First-principles data

hexagonal Ga1 N1 Ti2 (#194) | the RPA on formation and cohesion (on r2SCAN's orbitals) (remark: from hcp Ti) | formation energy in the random phase approximation: -1.22 eV atom⁻¹
orthorhombic Ir5 Mn3 (#65) | the RPA on formation and cohesion (on r2SCAN's orbitals) (remark: from α-Mn) | formation energy in the random phase approximation: -0.31 eV atom⁻¹
rock-salt neodymium monotelluride | the RPA on formation and cohesion (on r2SCAN's orbitals) | formation energy in the random phase approximation: -1.46 eV atom⁻¹ [lab value: formation enthalpy = -72 kcal/mol, or -1.56 eV/atom (298 K)]
eta-AuSn4 (#68) | the RPA on formation and cohesion (on r2SCAN's orbitals) (remark: from white Sn) | formation energy in the random phase approximation: -0.07 eV atom⁻¹ [lab value: AuSn4 (Aea2): formation enthalpy = -39.5 kJ/mol, or -0.08188 eV/atom (solution calorimetry)]
cubic Ge1 Ta1 (#198) | the RPA on formation and cohesion (on r2SCAN's orbitals) | formation energy in the random phase approximation: -0.35 eV atom⁻¹ | atomisation energy per atom within the random phase approximation (RPA): 6.32 eV atom⁻¹
orthorhombic Co1 Pa1 Zr1 (#70) | the RPA on formation and cohesion (on r2SCAN's orbitals) (remark: from hcp Zr and ferromagnetic hcp Co) | formation energy in the random phase approximation: -0.29 eV atom⁻¹